Computed values

## tetragonal niobium monoxide (NbO) in P4/nmm
SevenNet-0 (machine-learned potential) results
ΔH_f: -1.80 eV atom⁻¹
expt.: NbO (Pm-3m): formation enthalpy -405.8 kJ/mol, or -2.103 eV/atom (298 K)

## monoclinic vanadium(III) fluoride (VF3) in C2/m
DFT-LDA results
ΔH_f: -2.91 eV atom⁻¹
expt.: VF3 (R-3c): formation enthalpy -1263 kJ/mol (quoted experimental enthalpy)

## cubic ScCoCuSn in F-43m
PET-OMat-S (machine-learned potential) results
ΔH_f: -0.32 eV atom⁻¹

## KTi2NbO6 in C2/m
MS-PBEl results
remark: doubtful: it includes the strain energy of another functional's geometry
ΔH_f: -2.56 eV atom⁻¹